Simulation summary

We ran PBEsol on the (10-10) surface of HfCrP in P-62m (5.7 Å film) and found that its mean distance to the nearest neighbour is 2.456 Å, its distance between the film's outermost nuclei is 4.384 Å and its shortest distance between two atoms is 2.329 Å. When In2B4SbAs5 in Cm is calculated with BEEF-vdW (remark: doubtful: it includes the strain energy of another functional's geometry), the formation energy is 0.22 eV per atom. When a neutral vacancy on the nitrogen sublattice (VN) (site 3 of 4) in Ga3N2As in P3m1 (36-atom supercell, elemental reference states) is calculated with LDA (remark: doubtful: it includes the strain energy of another functional's geometry), the formation energy is 3.10 eV. As measured, ZrS3 (P21/m) has a = 5.12, b = 3.62, c = 8.98 Å (powder X-ray diffraction, on the paper's own axes). When zirconium trisulfide in P2_1/m is calculated with r2SCAN+D3(BJ), the lattice constant a is 5.138 Å, the lattice constant b is 3.633 Å and the lattice constant c is 8.993 Å. We ran r2SCAN on Fe2Co2PtNi3 intermetallic in Pmm2 and found that its lattice constant a is 3.611 Å, its lattice constant b is 3.618 Å and its lattice constant c is 7.104 Å. We ran HSE06 on the (100) surface of CdHgS2 in P-4m2 (18.6 Å film) and found that its electron affinity is 4.76 eV. When the rubidium cadmium nickel fluoride Rb2CdNiF6 in Fm-3m is calculated with DD-PBE0 (remark: not the ground state), the computed widest gap near the Fermi level is 7.717 eV, the computed gap between filled and empty levels is 7.717 eV and the largest spin moment on one atom is 1.829 μB. When chlorine substituting for oxygen (ClO) in a sheet of nickel dioxide (site fraction 1/24) is calculated with PBEsol, the substitution energy is 0.96 eV. When MoRuAl4 intermetallic in Cmmm is calculated with r2SCAN, the formation energy is -0.39 eV per atom. We ran MGGAC on the (100) facet of VWRu intermetallic in P4/nmm (film thickness 6.1 Å) and found that its density of states within about 0.2 eV of the Fermi level is 1.032 states/eV per atom. When Ba2Au3 intermetallic in Cmcm is calculated with SG4, the density of states within about 0.4 eV of the Fermi level is 0.493 states/eV per atom. When a neutral Ga-on-Al antisite (site 5 of 5) in GaAl7N8 in Amm2 (64-atom cell) is calculated with TASK, the computed widest gap near the Fermi level is 4.341 eV and the computed gap between filled and empty levels is 4.341 eV.